DFT results

Formula & Symmetry & Case & Functional & Volume [Å³ per atom] & expt. \\
\hline
trigonal LiGeN & P3m1 & - & vdW-DF-cx & 12.1 & - \\
Pb4SBr6 & Imm2 & - & r2SCAN+rVV10 & 30.5 & - \\
Hf2VTe2 & I4/mmm & - & r2SCAN+rVV10 & 23.5 & - \\
Cs2Ba3GeCl4 & I4/mmm & - & HSEsol & 37.1 & - \\
tetragonal KNiO$_{2}$ & P4$_{1}$2$_{1}$2 & - & r2SCAN+U & 15.2 & - \\
monoclinic VCl$_{2}$·2H$_{2}$O & C2/m & - & r2SCAN+U+rVV10 & 12.2 & - \\
monoclinic Rb$_{2}$TlLuF$_{6}$ & P2$_{1}$/c & - & hybrid DFT (HSE06) & 21.1 & - \\
trigonal Ba$_{2}$Pd & P$\bar{3}$m1 & - & r2SCAN+rVV10 & 45.7 & - \\
monoclinic SrAl$_{2}$Se$_{2}$S$_{2}$ & C2 & - & hybrid DFT (HSE06) & 25.4 & - \\
Li2BC5 & P2/m & - & DFT (PBE) & 7.9 & - \\
rhombohedral Rb$_{4}$PbBr$_{6}$ & R$\bar{3}$c & - & r2SCAN+rVV10 & 37.4 & volume 38.41 Å³/atom (diffraction) \\
hexagonal SmRhIn & P$\bar{6}$2m & - & DFT (PBE) & 22.2 & volume 21.57 Å³/atom (diffraction) \\
Ca2CuO2Cl2 & I4/mmm & - & DFT (r2SCAN) & 16.1 & volume 15.99 Å³/atom (diffraction) \\
ZrTiSi & P4/nmm & - & DFT (r2SCAN) & 17.7 & - \\
monoclinic Co$_{4}$Fe$_{5}$Ge$_{3}$O$_{16}$ & C2 & - & DFT (r2SCAN) & 10.3 & - \\
tetragonal GdHg$_{2}$F$_{8}$ & I$\bar{4}$2m & - & DFT (r2SCAN) & 15.0 & - \\
monoclinic La$_{2}$C$_{2}$Te & C2/m & - & DFT (r2SCAN) & 23.7 & - \\
TiNiBe4 & Cmmm & - & DFT (r2SCAN) & 9.8 & - \\
rhombohedral LuYSeF$_{4}$ & R3m & - & DFT (r2SCAN) & 14.0 & - \\
tetragonal SnGe$_{2}$O$_{6}$ & P4$_{2}$/mnm & - & DFT (PBEsol) & 10.3 & - \\
rhombohedral Ba$_{3}$Dy$_{4}$O$_{9}$ & R3 & - & DFT (r2SCAN) & 17.0 & volume 17.13 Å³/atom (diffraction) \\
monoclinic P$_{4}$O$_{3}$S$_{6}$ & P2$_{1}$/m & - & r2SCAN+D4 & 21.3 & - \\
tetragonal CaMn$_{4}$O$_{5}$ & I4/m & - & r2SCAN+U & 11.5 & - \\
LuGaBr & P-3m1 & - & r2SCAN+rVV10 & 24.4 & - \\
rhombohedral molybdenum(III) iodide & R$\bar{3}$ & - & r2SCAN+rVV10 & 35.6 & - \\
T′-La$_{2}$PdO$_{4}$ & - & NM calculation & DFT (PBE) & 15.1 & La2PdO4 (I4/mmm): volume 14.82 Å³/atom (diffraction) \\
triclinic Li$_{5}$Ga$_{2}$Al$_{3}$O$_{10}$ & P$\bar{1}$ & - & DFT (r2SCAN) & 8.3 & - \\
triclinic LiMn$_{2}$O$_{2}$(PO$_{4}$) & P$\bar{1}$ & - & r2SCAN+U & 10.2 & - \\
orthorhombic CsAgCrTe$_{2}$ & Cccm & - & r2SCAN+rVV10 & 31.4 & - \\
monoclinic caesium fluorochromate & Cc & - & DFT (r2SCAN) & 19.5 & - \\
triclinic LiCoBO$_{3}$ & P$\bar{1}$ & - & r2SCAN+U & 9.7 & - \\
Cr2VO5 & C2/c & - & r2SCAN+U & 10.0 & - \\